Calculated properties

Crystal & Space group & System & Theory & Volume per atom [A^3/atom] & experiment \\
\hline
Ta2CaLi2O7 & I4/mmm & - & SevenNet-0 (machine-learned potential) & 12.1 & - \\
ZrI4 & P2/c & at 6 GPa & DFT (LDA) & 31.0 & - \\
NbHf2TiC4 & C2/m & (100) in-plane biaxial strain of -0.8% & PET-OMat-S (machine-learned potential) & 11.5 & - \\
Co2RuO4 & Imma & -1% uniaxial strain along [010] & CHGNet 0.3.0 (machine-learned potential) & 10.5 & - \\
ordered Ba0.5Sr0.5TiO3 & P4/mmm & - & DFT-PBE & 12.7 & - \\
ordered Hg0.5Zn0.5Te & R3m & - & PET-OMat-S+D3(BJ) (machine-learned potential) & 31.6 & - \\
B6N5P & Cm & (010) in-plane biaxial strain of -2% & MACE-MPA-0 (machine-learned potential) & 6.7 & - \\
Ni2PdZrSi4 & Pm & (001) in-plane biaxial strain of +3% & DFT-PBEsol & 14.1 & - \\
cubic perovskite rubidium triiodoplumbate & - & - & PET-MAD-S 1.6 (machine-learned potential) & 50.5 & - \\
Heusler Co2MnSb & Fm-3m & - & rSCAN & 13.3 & - \\
fluorite titanium(IV) oxide & - & - & DFT (r2SCAN) & 9.2 & TiO2 (P42/mnm): volume = 10.38 Å³/atom (diffraction) \\
TiPdSi & F-43m & - & DFT-PBEsol & 16.3 & - \\
AgNbO3 (silver metaniobate) & R-3 & - & SevenNet-l3i5 (machine-learned potential) & 14.2 & AgNbO3 (Pbcm): volume = 12.15 Å³/atom (292 K, diffraction) \\
Pb3S2Se & I4/mmm & (001) in-plane biaxial strain of -0.5% & PET-OMat-S (machine-learned potential) & 27.9 & - \\
ordered Cd0.5Zn0.5Se0.5Te0.5 & R3m & (10-10) in-plane biaxial strain of -1.2% & Stillinger-Weber (force field) & 27.5 & - \\
NaCl-type stannous selenide & - & - & DFT (r2SCAN) & 27.1 & volume = 27.27 Å³/atom (diffraction) \\